First-principles data

r2SCAN gives GaLaSr$_2$S$_5$ in I4/mcm a V/N of 23.3 Å³ per atom.

r2SCAN predicts that GaWSi in P$\bar{1}$ (treated as non-magnetic) has a V/N of 14.3 Å³ per atom.

When GeS (Pnma) is measured, the volume is 20.48 Å³/atom (diffraction). r2SCAN+rVV10 predicts that GeS in R$\bar{3}$m has a V/N of 21.2 Å³ per atom.

r2SCAN predicts that VAl$_2$Cd$_4$Li$_5$S$_{12}$ in P2 has a V/N of 21.9 Å³ per atom.